Relaxed structures from a DFT study of Sc on B's site in BAs (F-43m)

They can include metastable forms and reference structures, such as a clean host or a free molecule. Learned potentials proposed many of the starting structures, and made any amorphous part.

A periodic cell (As27B26Sc), relaxed in HSE06 with forces of up to 0.27 eV/Å left:
54
Lattice="-7.1767 0 7.1767 0 7.1767 7.1767 -7.1767 7.1767 0" pbc="T T T"
B -4.759 2.426 2.416
B -7.133 4.754 2.484
B -9.609 7.225 2.486
As -3.555 3.624 3.604
As -5.953 6.01 3.6
As -8.346 8.4 3.6
B -7.138 2.483 4.761
B -9.552 4.808 4.808
B -4.751 4.817 4.805
B -11.882 7.219 4.763
B -7.159 7.197 4.807
B -9.539 9.606 4.805
As -5.95 3.618 5.992
As -8.355 6.003 5.992
As -3.582 6.032 6.008
As -10.738 8.405 5.99
As -5.96 8.396 5.988
As -8.323 10.773 6.006
Sc -0.723 6.459 6.511
B -9.592 2.483 7.205
B -11.883 4.771 7.204
B -7.155 4.813 7.191
B -9.546 7.201 7.192
B -4.771 7.219 7.215
B -12.011 9.522 7.194
B -7.138 9.586 7.214
B -9.605 11.926 7.252
As -13.288 8.24 8.229
As -8.344 3.613 8.384
As -10.743 6.008 8.386
As -5.961 6.002 8.385
As -8.355 8.395 8.385
As -3.561 8.406 8.391
As -10.815 10.717 8.367
As -5.953 10.799 8.389
As -8.528 13.01 8.703
B -12.007 7.209 9.521
B -14.324 9.524 9.52
B -9.54 4.817 9.591
B -7.14 7.217 9.586
B -9.56 9.587 9.581
B -11.946 11.974 9.58
As -10.803 8.384 10.714
As -13.145 10.728 10.713
As -8.332 6.021 10.769
As -5.95 8.407 10.781
As -8.346 10.777 10.779
As -10.761 13.19 10.781
B -9.596 7.287 11.929
B -14.241 11.934 11.926
B -11.944 9.588 11.972
As -8.489 8.678 13.023
As -12.874 13.051 13.027
As -10.754 10.785 13.181

A periodic cell (As27B26Sc), relaxed in DD-RSH-CAM with forces of up to 0.30 eV/Å left:
54
Lattice="-7.1767 0 7.1767 0 7.1767 7.1767 -7.1767 7.1767 0" pbc="T T T"
B -4.759 2.426 2.416
B -7.131 4.755 2.485
B -9.608 7.228 2.487
As -3.555 3.624 3.603
As -5.952 6.011 3.6
As -8.344 8.401 3.599
B -7.136 2.484 4.761
B -9.551 4.809 4.809
B -4.75 4.818 4.805
B -11.881 7.22 4.764
B -7.158 7.198 4.808
B -9.539 9.607 4.805
As -5.949 3.618 5.992
As -8.354 6.003 5.992
As -3.584 6.033 6.007
As -10.738 8.406 5.99
As -5.959 8.396 5.987
As -8.322 10.771 6.006
Sc -0.746 6.438 6.491
B -9.591 2.484 7.208
B -11.883 4.773 7.206
B -7.154 4.814 7.192
B -9.546 7.202 7.193
B -4.77 7.221 7.217
B -12.014 9.518 7.195
B -7.137 9.587 7.216
B -9.609 11.922 7.252
As -13.296 8.231 8.222
As -8.342 3.613 8.385
As -10.743 6.01 8.387
As -5.96 6.002 8.386
As -8.354 8.395 8.386
As -3.559 8.407 8.391
As -10.818 10.713 8.368
As -5.952 10.8 8.389
As -8.528 13.011 8.702
B -12.009 7.211 9.52
B -14.322 9.523 9.519
B -9.539 4.817 9.591
B -7.139 7.219 9.588
B -9.559 9.588 9.582
B -11.945 11.975 9.582
As -10.804 8.385 10.713
As -13.144 10.728 10.713
As -8.332 6.021 10.768
As -5.949 8.408 10.782
As -8.344 10.778 10.78
As -10.76 13.191 10.782
B -9.596 7.289 11.929
B -14.238 11.935 11.927
B -11.943 9.59 11.974
As -8.484 8.677 13.027
As -12.876 13.057 13.032
As -10.753 10.786 13.182

A periodic cell (As27B26Sc, charge +1, atomic moments summing to 0.6 μB), relaxed in r2SCAN with forces of up to 0.14 eV/Å left:
54
Lattice="-7.1767 0 7.1767 0 7.1767 7.1767 -7.1767 7.1767 0" pbc="T T T"
Sc -0.872 0.926 0.954
B -4.742 2.404 2.383
B -7.118 4.73 2.428
As -3.551 3.595 3.57
As -5.936 5.979 3.57
As -8.324 8.366 3.639
B -7.126 2.422 4.725
B -9.526 4.792 4.779
B -4.745 4.788 4.781
B -11.956 7.198 4.806
B -7.118 7.162 4.789
B -9.537 9.58 4.771
As -5.937 3.582 5.962
As -8.334 5.986 5.967
As -3.538 5.979 5.96
As -10.716 8.375 5.96
As -5.94 8.376 5.966
As -8.33 10.756 5.957
B -11.952 4.821 7.164
B -7.119 4.803 7.151
B -9.523 7.185 7.168
B -4.755 7.163 7.15
B -11.857 9.615 7.153
B -7.138 9.567 7.166
B -9.565 11.901 7.152
As -8.33 3.655 8.341
As -10.72 5.984 8.349
As -3.606 8.373 8.343
As -5.939 10.761 8.349
As -5.943 5.988 8.355
As -12.866 8.426 8.413
As -8.334 8.378 8.358
As -10.726 10.771 8.36
As -8.383 12.909 8.41
B -9.536 4.789 9.559
B -11.862 7.162 9.609
B -7.137 7.183 9.553
B -14.25 9.627 9.602
B -9.528 9.572 9.56
B -11.928 11.973 9.554
B -9.585 14.298 9.604
As -8.332 5.979 10.733
As -5.936 8.38 10.734
As -10.717 8.374 10.757
As -13.101 10.811 10.789
As -8.334 10.759 10.756
As -10.77 13.146 10.79
B -9.555 7.169 11.897
B -11.923 9.57 11.954
B -14.324 11.995 11.978
As -8.363 8.4 12.921
As -10.765 10.806 13.13
As -13.162 13.199 13.177
B -9.57 9.613 14.252
